Calculated properties

1. Pd2PtSn [P4/mmm]: HSE12s calculated bandgap 0.00 eV
2. GaAlNAs [R3m]: BEEF-vdW calculated bandgap 0.00 eV
3. TiGe2O6 [P-31m], lattice parameters set to TiSn2O6 values: DFT-HSE06 calculated bandgap 2.77 eV
4. Zr2PdSb3 [P-4m2]: MS-B86bl calculated bandgap 0.00 eV
5. LiMn2IO6 [R3]: DFT-PBEsol calculated bandgap 0.37 eV
6. Co2FeSi (cobalt iron silicide) [Fm-3m], uniaxially strained by -2.4% along [001]: DFT-HSE06 calculated bandgap 0.00 eV
7. CaPtAs (calcium platinum arsenide) [P-6m2], lattice parameters set to LaPtAs values: rSCAN calculated bandgap 0.00 eV [lab value: unstrained CaPtAs (I41md): band gap 0 eV (a metal, no gap)]
8. 2H-barium nickelate: LAK calculated bandgap 1.90 eV
9. Mg2Al2S3Te2 [P-3m1], P = 3 GPa: r2SCAN+D3(BJ) calculated bandgap 2.45 eV
10. yttrium palladium borocarbide [I4/mmm]: DFT-HSE06 calculated bandgap 0.00 eV [lab value: band gap 0 eV (a metal, no gap)]
11. Rb2NaInI4 (rubidium sodium indium iodide) [P2/m]: DFT-PBEsol calculated bandgap 2.59 eV
12. Nb5VC6 (niobium vanadium carbide) [P-3m1]: HSEsol calculated bandgap 0.00 eV